Task: estimate the r²SCAN+rVV10 result for LiZn2AlTe4 [I-4].
Answer: formation energy -0.67 eV/atom

Task: estimate the r²SCAN result for HfTiBi [I4/mmm, No. 139].
Answer: formation energy -0.18 eV/atom

Task: estimate the optB86b-vdW result for LiOH·H2O [C2/m, No. 12].
Answer: formation energy -1.35 eV/atom
Experimentally, it has a formation enthalpy of -791 kJ/mol for LiOH(H2O) (monoclinic).

Task: estimate the PBE+U result for Mn2FeCl6 [P4_2/mnm, No. 136].
Answer: formation energy -1.49 eV/atom

Q: What does r²SCAN give for CeTiB4 [Cmmm]?
A: The formation energy is -0.72 eV/atom.

Q: What does r²SCAN give for Sr2CoMnO5 [Cm, No. 8]?
A: The formation energy is -2.28 eV/atom.

Task: estimate the r²SCAN result for EuNiAs [P6_3/mmc, No. 194].
Answer: formation energy -0.98 eV/atom

Q: What does r²SCAN give for MoB3 [R-3m, No. 166]?
A: The formation energy is -0.34 eV/atom.

Task: estimate the r²SCAN result for MoNiP [P-62m].
Answer: formation energy -0.58 eV/atom

Task: estimate the r²SCAN result for W7Al2 [P-3m1, No. 164].
Answer: formation energy 0.05 eV/atom

Task: estimate the r²SCAN+rVV10 result for Rb2CuInCl6 [I4/mmm, No. 139].
Answer: formation energy -1.67 eV/atom

Task: estimate the PBE result for CrFeB8 [P2_1/c, No. 14].
Answer: formation energy -0.22 eV/atom

Q: What does PBE give for Ta2PdSi [I4/mcm, No. 140]?
A: The formation energy is -0.36 eV/atom.

Task: estimate the r²SCANh result for KInSe2 [I-42d].
Answer: formation energy -1.11 eV/atom

Task: estimate the r²SCAN result for Hf3As [C2/c, No. 15].
Answer: formation energy -0.72 eV/atom

Q: What does r²SCAN give for LiTi2IrSn2 [I-42d, No. 122]?
A: The formation energy is -0.35 eV/atom.

Task: estimate the r²SCAN result for Ca2TcO4 [Pbam].
Answer: formation energy -2.63 eV/atom

Task: estimate the r²SCAN+D4 result for NH4HPCl3 [P-1, No. 2].
Answer: formation energy -0.62 eV/atom

Q: What does r²SCAN give for ThPtGe [I4_1md, No. 109]?
A: The formation energy is -1.17 eV/atom.

Task: estimate the r²SCAN+U result for NiFe4Ti3O12 [P1, No. 1].
Answer: formation energy -2.33 eV/atom

Q: What does vdW-DF-cx give for LuHBr2 [R3m, No. 160]?
A: The formation energy is -1.50 eV/atom.

Q: What does r²SCAN give for BaRh2Sn2 [I4/mmm, No. 139] (ISPIN = 1)?
A: The formation energy is -0.66 eV/atom.

Q: What does r²SCAN+rVV10 give for CaCrHO2 [P4_2/mnm, No. 136]?
A: The formation energy is -2.13 eV/atom.

Task: estimate the PBE result for NaLiSiF6 [F-43m, No. 216].
Answer: formation energy -3.07 eV/atom

Task: estimate the r²SCAN result for Pb2TiVO6 [I4mm, No. 107].
Answer: formation energy -2.34 eV/atom

Q: What does r²SCAN give for B2 YIr [Pm-3m, No. 221]?
A: The formation energy is -0.86 eV/atom.
In experiments on it, the formation enthalpy is -132 kJ/mol (powder, direct synthesis calorimetry at 1473 K).

Q: What does PBE give for Cs5AuTe2 [P4/nmm, No. 129]?
A: The formation energy is -0.86 eV/atom.

Q: What does r²SCAN give for LaGdRu6C2 [Fm-3m]?
A: The formation energy is -0.10 eV/atom.

Task: estimate the r²SCAN+rVV10 result for Ba3Ni4C16 [Fmmm].
Answer: formation energy -0.04 eV/atom

Q: What does r²SCAN give for Ba4Ta2O9 [P321, No. 150]?
A: The formation energy is -3.21 eV/atom.

Q: What does PBE give for ZnAl2Se4 [I-4]?
A: The formation energy is -0.83 eV/atom.

Task: estimate the r²SCAN result for Zr4CrSi3 [I4/mcm, No. 140].
Answer: formation energy -0.74 eV/atom